Cu2InAlTe2Se2 (space group #5) by r2SCAN+rVV10 → volume 25.5 A^3/atom
Ba3Co2O7 (space group #68) by r2SCAN → volume 14.0 A^3/atom
Ba3In4Bi4 (space group Immm) by r2SCANh → volume 35.8 A^3/atom
CdSbBr (space group #63) by rev-vdW-DF2 → volume 34.1 A^3/atom
Cs2MgSiO4 (space group #36) by r2SCAN+U → volume 18.8 A^3/atom
TiNb3C4 (space group #65) by LDA → volume 10.6 A^3/atom
Na2SnSe3 (space group #9) by r2SCAN+rVV10 → volume 30.0 A^3/atom
Zn8SnSi7Sb4As12 (space group #1) by r2SCANh → volume 23.2 A^3/atom
NdTa3O9 (space group #11) by HSE06 → volume 12.9 A^3/atom; vs expt.: volume = 12.79 Å³/atom (diffraction)
BiGa2S4 (space group P4/nnc) by r2SCAN → volume 24.9 A^3/atom
Mg2BiN (space group #194) by r2SCAN → volume 17.5 A^3/atom
LiNi4Cu7 (space group #2) by r2SCAN → volume 11.0 A^3/atom
Zr7As4 (space group #12) by r2SCAN → volume 20.0 A^3/atom
Fe2TiSi (space group #225) by r2SCANh → volume 11.1 A^3/atom
La2O2Se (space group P-3m1) by r2SCAN+rVV10 → volume 20.6 A^3/atom; vs expt.: volume = 20.44 Å³/atom (diffraction)
Lu2S3 (space group #70), NM calculation by r2SCAN → volume 24.0 A^3/atom
PtS2 (space group P-3m1) by vdW-DF-cx → volume 17.6 A^3/atom; vs expt.: volume = 18.26 Å³/atom (diffraction)
PdAsS (space group #198) by r2SCAN → volume 17.9 A^3/atom; vs expt.: volume = 17.56 Å³/atom (diffraction)
Cd8Ga8P8OS7 (space group #1) by r2SCANh → volume 21.8 A^3/atom
LiNdGeO4 (space group Pbcn) by HSE06 → volume 11.7 A^3/atom; vs expt.: volume = 11.72 Å³/atom (diffraction)
Sm2TmSi2 (space group #127) by r2SCAN → volume 24.4 A^3/atom
Ba24Sc23InO60 (space group #6) by r2SCAN → volume 15.7 A^3/atom
BaMg2In2 (space group #139) by r2SCAN → volume 29.9 A^3/atom
TlNb12Te16 (space group #147) by r2SCAN+rVV10 → volume 25.2 A^3/atom
Be7Sn8GeAs16 (space group #82) by r2SCANh → volume 22.7 A^3/atom
Sr16V12O39 (space group #1) by r2SCAN → volume 12.4 A^3/atom
hcp Hf (space group P63/mmc) by HSE06 → volume 22.8 A^3/atom; vs expt.: volume = 22.38 Å³/atom (diffraction)
ilmenite-type ZnSnO3 by r2SCAN → volume 11.4 A^3/atom
LiBaSb (space group #194) by r2SCAN+rVV10 → volume 31.6 A^3/atom; vs expt.: volume = 31.22 Å³/atom (293 K, diffraction)
Ba7W16AsO48 (space group #1) by r2SCAN+U → volume 15.5 A^3/atom
Ho8Cr7SbO32 (space group #23) by r2SCAN+U → volume 13.1 A^3/atom
Co5O8 (space group #216) by r2SCAN → volume 9.7 A^3/atom